Calculated properties

formula, symmetry, system, experiment, functional, remark, result
TiWPt2Si4, P4/mmm, "neutral antisite titanium on the platinum sublattice (next to 2 Pt, 8 Si and 4 W), 32-atom cell, from the pure elements", -, r2SCAN meta-GGA, -, energy of formation 0.87 eV
La2RhNiB2N2, P-4m2, "neutral Ni vacancy, 32-atom cell, from the pure elements", -, TM, doubtful: it includes the strain energy of another functional's geometry, energy of formation 2.37 eV
Ti2AlC, R-3m, "neutral antisite aluminum on the titanium sublattice, 28-atom cell", -, DFT (PBEsol), -, density of states within about 0.4 eV of the Fermi energy 0.448 states/eV per atom
KLiS, P6_3/mmc, "(11-20) slab, 6.2 Å film", -, r2SCAN meta-GGA, -, EA 1.73 eV
Ca2Ni3CuGa4, P-4m2, "neutral nickel-site vacancy (4-fold site), 30-atom cell", -, r2SCAN meta-GGA, -, density of states within about 0.4 eV of the Fermi energy 0.518 states/eV per atom
wurtzite-stannite Cu2CdSiS4, -, "iron incorporated on the silicon sublattice, 1 in 4", "undoped Cu2CdSiS4 (Pmn21): optical gap 2.52 eV (at an unstated temperature, by diffuse reflectance spectroscopy)", SOGGA, doubtful, calculated widest gap in the density of states around E_F 0.328 eV
Fe2Pd8Ag, -, "(100) film, about 13 Å thick (on the ordered crystal's own axes), with Ni for the outermost Fe", -, HSE06 hybrid DFT, -, net magnetic moment μ 0.65 Bohr magnetons per atom
CsAlTe3, P21/c, "Ba substituting for Cs, 1 in 8", -, DD-PBE0, -, calculated widest gap in the density of states around E_F 1.567 eV; calculated HOMO-LUMO gap 1.567 eV; total spin moment m_s of the cell 1 μB; highest spin magnetic moment among all atomic sites 0.332 μB
W6P5N, P-62m, -, -, SevenNet-l3i5 (machine-learned potential), -, average volume per atom 13.5 Å³ per atom
Mg2Cd3Se2Te3, Cm, -, -, PBEsol+D3(BJ), -, calculated E_gap 0.97 eV
AgCuIn4, Cccm, "neutral indium-site vacancy (site 2 of 2), 36-atom cell, from the pure elements", -, HSE06 hybrid DFT, doubtful: it includes the strain energy of another functional's geometry, energy of formation 0.67 eV
SrCaHf2O6, Imm2, -, -, HSE06 hybrid DFT, -, calculated widest gap in the density of states around E_F 5.757 eV; calculated HOMO-LUMO gap 5.757 eV
In6AlAs5Sb2, P1, "neutral antisite indium on the antimony sublattice (next to 1 Al and 3 In), 28-atom cell, from the pure elements", -, SG4, doubtful: it includes the strain energy of another functional's geometry, energy of formation 1.58 eV
BaCaO2, Pnma, "(010) slab, 5.5 Å film", -, HSEsol, -, calculated smallest valence-to-conduction band gap at the same k-point 2.479 eV
LaYRuCu, F-43m, -, -, SevenNet-l3i5 (machine-learned potential), without LO-TO splitting, highest phonon wavenumber at q = 0 (without LO–TO splitting) 140 cm^-1
Ti2CrCo, Fm-3m, "(110) slab, 8.4 Å film", -, r2SCAN meta-GGA, doubtful, vacuum work function 4.42 eV